First-principles data

Task: estimate the MACE-MPA-0 (machine-learned potential) result for InAl2GaSb4 (#25).
Answer: bulk elastic modulus 48 GPa

Task: estimate the r2SCAN result for a neutral W interstitial in ZnWO4 (P2/c) (24-atom cell, from the pure elements) (remark: doubtful: it includes the strain energy of another functional's geometry).
Answer: energy of formation 4.1 eV

Task: estimate the MACE-MPA-0 (machine-learned potential) result for Gd2Bi4O8ICl (#139).
Answer: E_form -2.1 eV per atom

Task: estimate the LDA result for substitutional Pd on the Pt site in RuPt (#123) (6.25% Pd-doped, under -1.6% (001) epitaxial strain).
Answer: density of states within about 0.4 eV of the Fermi energy 1.297 states/eV per atom

Task: estimate the vdW-DF2 result for a (1 1 0) slab of bcc K (slab thickness = 11.1 Å).
Answer: density of states within about 0.2 eV of the Fermi energy 0.693 states/eV per atom

Task: estimate the PBEsol result for a (0 1 0) slab of TiGe2 (#71) (slab thickness = 8.8 Å).
Answer: work function 4.3 eV

Q: What does PBE give for the (110) surface of SnS2 (Pa-3) (4.5 Å film)?
A: The electron affinity χ is 4.4 eV.
In experiments on SnS2 (P-3m1), the electron affinity is 4.16 eV (single crystal, 300 K, slight surface contamination, possible band bending, XPS and IPES).

Task: estimate the PBEsol result for a (1 0 0) slab of Hg5S2Se2Te (#44) (slab thickness = 8.7 Å).
Answer: calculated Eg 0.4 eV

Q: What does SevenNet-0 (machine-learned potential) give for PbZr3O4F6 (#225)?
A: The E_form is -3.3 eV per atom.

Q: What does HSE06 give for HfTiO4 (#119)?
A: The calculated Eg is 3.7 eV.
In experiments on HfTiO4 (orthorhombic, Pbcn), the optical gap is 3.42 eV (nanostructure, nanocrystalline sputtered film, allowed indirect transition, optical transmission).

Q: What does r2SCAN give for ThOSe (#129)?
A: The unit-cell edge length a is 4.039 Å, the lattice parameter c is 7.069 Å, the calculated density is 9.418 g/cm3, the average distance from each atom to its closest neighbor is 2.647 Å and the average distance from Se to its 13 nearest neighbors is 3.269 Å.
Measurements on ThOSe (P4/nmm) find a = 4.038, c = 7.019 Å (PbFCl type, X-ray diffraction) and a density of 9.49 g/cm³ (PbFCl type, X-ray density, X-ray diffraction).

Q: What does PBE+D3 give for a (0 0 1) slab of scheelite-type BiAsO4 (slab thickness = 8.7 Å)?
A: The ionization potential is 6.9 eV.

Task: estimate the rev-vdW-DF2 result for substitutional Cl on the Te site (site 1 of 3) in Mo2SeTe3 (#156) (1 of 12 replaced).
Answer: unit-cell edge length a 3.446 Å, lattice parameter c 13.81 Å, average distance from the dopant site to its 3 nearest neighbors 2.490 Å and volume change per atom -1.533 %

Q: What does PBE give for Ta6C2N (P312)?
A: The unit-cell edge length a is 5.379 Å and the lattice parameter c is 4.944 Å.

Task: estimate the r2SCAN result for In2Ga2P3As (Cmm2).
Answer: unit-cell edge length a 8.066 Å, b 8.087 Å and lattice parameter c 5.770 Å

Task: estimate the r2SCAN result for Sn3SiC4 (#215).
Answer: electron effective mass m* 0.59 mₑ

Q: What does LDA give for a (1 0 0) slab of Co3Pd (#44) (slab thickness = 5.1 Å) (remark: doubtful: it includes the strain energy of another functional's geometry)?
A: The surface energy per unit area is 3.0 J/m2.

Q: What does PET-OMAD-S+D3(BJ) (machine-learned potential) give for Sb2SeTe2 (#160)?
A: The atomic volume is 28 Å³ per atom.
When Sb2SeTe2 (R-3m) is measured, the volume is 30.32 Å³/atom (302 K, diffraction).

Q: What does r²SCAN+rVV10 give for a (0 0 1) slab of Nb3Mo4 (#12) (slab thickness = 7.1 Å)?
A: The density of states within about 0.2 eV of the Fermi energy is 0.978 states/eV per atom.

Q: What does PBEsol give for a neutral Ge antisite on the Si site in GeSiO4 (#65) (supercell of 24 atoms)?
A: The average displacement of first-nearest-neighbor atoms away from the defect site is 0.068 Å and the displacement d_max of the most displaced host atom is 0.082 Å.

Q: What does WC give for the (0001) surface of trigonal Te (P3121) (9.9 Å film) (remark: doubtful: it includes the strain energy of another functional's geometry)?
A: The surface energy per unit area is 0.5 J/m2.

Q: What does PBEsol give for a (1 1 0) slab of HfSi2C3 (#36) (slab thickness = 14.9 Å)?
A: The calculated minimum direct band gap is 0.273 eV.

Task: estimate the PBE result for θ-Al2O3 (#12).
Answer: E_form -3.0 eV per atom
Experimentally, Al2O3 (α, R-3c) has a formation enthalpy of -1675.7 kJ/mol.

Task: estimate the PBE result for a (1 1 0) slab of RuAl2 (#139) (slab thickness = 4.5 Å).
Answer: surface energy per unit area 1.7 J/m2

Task: estimate the r2SCAN result for the (0001) surface of NbCo3 (P63/mmc) (8.3 Å film).
Answer: work function 5.0 eV

Q: What does r2SCAN give for a (0 1 0) slab of CsNC (#38) (slab thickness = 11.5 Å)?
A: The surface energy per unit area is 0.2 J/m2.

Q: What does rSCAN give for a (0001) slab of TaGe2 (#180) (slab thickness = 11.4 Å)?
A: The density of states within about 0.2 eV of the Fermi energy is 0.565 states/eV per atom.

Task: estimate the HSE06@PBE result for Y2O3 (#167).
Answer: calculated maximum gap around the Fermi energy 6.105 eV and calculated HOMO-LUMO gap 6.105 eV
In experiments on Y2O3 (cubic, Ia-3), the band gap is 5.6 eV.

Task: estimate the r2SCAN result for Bi substituting for S in Cd3S2Se (P-3m1) (12.5% Bi).
Answer: density of states within about 0.4 eV of the Fermi energy 0.198 states/eV per atom

Task: estimate the LDA result for Ge2SiC (#156).
Answer: density of states within about 0.2 eV of the Fermi energy 0.197 states/eV per atom

Task: estimate the WC result for a (0 0 1) slab of rutile CrO2 (slab thickness = 5.8 Å).
Answer: ionization potential 6.1 eV

Task: estimate the PBE result for substitutional Sc on the Y site in YAuCu4 (#216) (1 of 4 replaced).
Answer: substitutional energy 0.2 eV